[LDA] monoclinic NaAlSe₂ (space group No. 5): computed minimum direct energy gap = 2.656 eV
[LC-ωPBE] rhombohedral In₂Al₅As₄Sb₃ (space group No. 160): computed minimum direct energy gap = 4.867 eV
[B1WC] hexagonal lanthanum indate (space group No. 194): computed minimum direct energy gap = 3.795 eV
[r²SCAN-L] orthorhombic Be₂CdSe₂Te (space group No. 36): computed minimum direct energy gap = 2.086 eV
[DD-r²SCANH] orthorhombic magnesium orthosilicate (space group No. 70): computed minimum direct energy gap = 8.312 eV; vs measured: Mg2SiO4 (forsterite, Pnma): band gap 7.8 eV
[HSE06] monoclinic TlCu₃S₂ (space group No. 12): computed minimum direct energy gap = 1.401 eV
[evGW@r²SCAN] ScInSb2S6 (space group R3m): computed minimum direct energy gap = 1.309 eV
[r²SCAN+rVV10] orthorhombic CaB₂Te₄ (space group No. 66): computed minimum direct energy gap = 0.202 eV
[r2SCAN] rhombohedral MgInGaO₄ (space group No. 160): computed minimum direct energy gap = 2.854 eV
[r²SCAN-L] tetragonal Na₂InGaSe₄ (space group No. 82), at 1.5 GPa: computed minimum direct energy gap = 1.945 eV
[HSE06] orthorhombic CdZn₃O₄ (space group No. 25): computed minimum direct energy gap = 1.855 eV; vs measured: CdZn3O4 (alloy, P63mc): band gap 2.46 eV (film, near-band-edge luminescence)
[HSE06] orthorhombic Rb₃Na₂I₅ (space group No. 71): computed minimum direct energy gap = 4.364 eV
[HSEsol] Y2ZnSnN4 (space group Pm): computed minimum direct energy gap = 1.116 eV
[HSE06] SrInF5 (space group P-1): computed minimum direct energy gap = 5.720 eV
[HSE06] tetragonal tristrontium aluminate (space group No. 139): computed minimum direct energy gap = 3.837 eV; vs measured: Sr3Al2O6 (Pa-3): band gap 6.3 eV
[optB86b-vdW] rhombohedral Mg₂Pb₂SnS₅ (space group No. 160), -1.2% uniaxial strain along [0001]: computed minimum direct energy gap = 0.746 eV
[PBEsol] Hf2N2Se (space group P63/mmc), +1.5% biaxial strain in the (0001) plane, other dimensions held: computed minimum direct energy gap = 1.685 eV
[LAK] orthorhombic CsKPdCl₄ (space group No. 47), -1.5% biaxial strain in the (001) plane: computed minimum direct energy gap = 1.978 eV
[HSE06] cubic silver thiophosphate (space group No. 215): computed minimum direct energy gap = 1.962 eV; vs measured: Ag3PS4 (Pmn21): optical gap 2.43 eV (at room temperature, by diffuse reflectance)
[WC] rhombohedral NaLuSe₂ (space group No. 166): computed minimum direct energy gap = 2.812 eV
[HSE06+D3(BJ)] HfPt2Se6 (space group R-3), on the lattice of HfPt2S6: computed minimum direct energy gap = 1.244 eV
[PBEsol] ε-bismuth oxide: computed minimum direct energy gap = 2.294 eV; vs measured: Bi2O3 (β, tetragonal, P-421c): band gap 2.58 eV
[BEEF-vdW] Pb5S3Se2 (space group R-3m), -3% uniaxial strain along [0001]: computed minimum direct energy gap = 0.581 eV
[HSE06] orthorhombic silicon carbide (space group No. 44): computed minimum direct energy gap = 2.475 eV; vs measured: SiC (cubic, F-43m): smallest direct gap 6.0 eV (300 K)